Task: estimate the r2SCAN result for TiTa<sub>6</sub>MnFe<sub>8</sub>Sb<sub>8</sub> (F-43m, No. 216).
Answer: formation energy from the elements -0.2 eV/atom

Q: What does r2SCAN+rVV10 give for TlBi3Te2I6 (Pc)?
A: The formation energy from the elements is -0.5 eV/atom.

Q: What does r2SCAN give for frankdicksonite (BaF<sub>2</sub>)?
A: The total magnetic moment per atom is 0.0 μB per atom.

Task: estimate the r2SCAN result for HfTa<sub>3</sub>C<sub>4</sub> (hafnium tantalum carbide) (P-3m1, No. 164).
Answer: density 14.02 g cm⁻³, cohesive energy E<sub>c</sub> 8.35 eV/atom and DOS at the Fermi level 0.382 per eV per atom

Task: estimate the HSE06 result for SrLa3LuSi3O13 (P21) (temperature: 300).
Answer: κ<sub>L</sub> along the highest-κ<sub>L</sub> direction (HSE06, 300 K) 1.57 W m⁻¹ K⁻¹, HSE06-BTE average κ<sub>lat</sub> at 300 K with no isotope scattering 1.55 W m⁻¹ K⁻¹, τ<sub>4ph</sub>⁻¹/τ<sub>tot</sub>⁻¹ for heat-carrying phonons at T = 300 K (HSE06, Boltzmann equation) 16.2 %, phonon mean free path at 50% cumulative lattice thermal conductivity at 300 K (BTE, HSE06) 21.3 nm, BTE-calculated a-axis lattice thermal conductivity κ<sub>L</sub> at T = 300 K at the HSE06 level 1.56 W m⁻¹ K⁻¹ and κ<sub>ph</sub>,b (300 K, HSE06 BTE) 1.54 W m⁻¹ K⁻¹

Q: What does vdW-DF-cx give for LaSe2 (P4/nmm)?
A: The total magnetic moment per atom is 0.0 μB per atom.

Task: estimate the HSE06 result for Zn<sub>9</sub>Ga<sub>4</sub>Te<sub>11</sub> (zinc gallium telluride) (Pm, No. 6).
Answer: theoretical smallest direct band-gap energy E<sub>g</sub>,dir 0.72 eV and theoretical electronic band gap E<sub>g</sub> with SOC included 0.70 eV

Task: estimate the r2SCAN+rVV10, from the Fermi surface result for super-Cmcm InSb.
Answer: direction-averaged plasma frequency 6.04 eV

Task: estimate the r2SCAN result for Al<sub>5</sub>Nb<sub>3</sub>O<sub>12</sub> (aluminum niobium oxide) (P6<sub>3</sub>/m, No. 176).
Answer: total magnetic moment per atom 0.0 μB per atom

Task: estimate the r2SCAN result for HfB2O5 (P21).
Answer: atomic volume 9 A^3/atom

Q: What does r2SCAN give for Ta<sub>5</sub>B<sub>12</sub> (tantalum boride) (R-3m, No. 166)?
A: The energy above the convex hull of competing phases is -111 meV atom⁻¹ and the DOS at the Fermi level is 0.12 per eV per atom.

Task: estimate the r2SCAN+U result for Tl<sub>5</sub>V<sub>3</sub>O<sub>12</sub> (thallium vanadium oxide) (Ia-3d, No. 230).
Answer: four-phonon contribution to the total scattering rate of heat-carrying phonons at 300 K (BTE, r2SCAN+U) 11.0 %

Task: estimate the r2SCAN+rVV10 result for GeSiHI (P3m1, No. 156).
Answer: density 3.94 g cm⁻³, energy above the convex hull of competing phases 120 meV atom⁻¹ and cohesive energy E<sub>c</sub> 3.19 eV/atom

Q: What does PBEsol give for Zr2Nb2Zn (I4/mmm)?
A: The density is 7.75 g cm⁻³, the energy above the convex hull of competing phases is 5 meV atom⁻¹ and the DOS at the Fermi level is 1.08 per eV per atom.

Q: What does r2SCAN+rVV10 give for Cd<sub>3</sub>SeS<sub>2</sub> (Fdd2, No. 43)?
A: The lowest Γ-point optical vibrational wavenumber is 30 1/cm, the maximum zone-center phonon frequency with LO-TO splitting is 297 1/cm and the mean infrared-active phonon frequency is 204 1/cm.

Q: What does r2SCAN give for ZnHf<sub>2</sub>S<sub>4</sub> (zinc hafnium sulfide) (P-4m2, No. 115)?
A: The total magnetic moment per atom is 0.0 μB per atom.

Task: estimate the r2SCAN result for 2H-NbSe2 (P63/mmc).
Answer: atomic volume 24 A^3/atom
As measured, it has a volume of 21.44 Å³/atom (diffraction).

Task: estimate the r2SCAN+rVV10 result for GaAlN2 (Pmc21).
Answer: atomic volume 11 A^3/atom

Q: What does r2SCAN+rVV10 give for Rb<sub>3</sub>Er<sub>2</sub>Cl<sub>9</sub> (rubidium erbium chloride) (P-3m1, No. 164)?
A: The atomic volume is 30 A^3/atom.

Task: estimate the r2SCAN result for BaRu<sub>4</sub>O<sub>8</sub> (barium ruthenium oxide) (I4/m, No. 87).
Answer: shear modulus G 60 GPa and Young's modulus E 159 GPa

Q: What does r2SCAN+rVV10 give for the (100) surface of In4AsP3 (Pmn21)?
A: The specific surface energy is 0.7 J/m².

Q: What does r2SCAN give for Zr<sub>3</sub>W<sub>4</sub>N<sub>12</sub> (zirconium tungsten nitride) (P4/nbm, No. 125)?
A: The formation energy from the elements is -0.9 eV/atom.

Q: What does r2SCAN give for intermetallic NbMo<sub>2</sub> (I4/mmm, No. 139)?
A: The atomic volume is 16 A^3/atom.

Task: estimate the r2SCAN result for Sr3Ti2Si(BO3)6 (P-1).
Answer: atomic volume 11 A^3/atom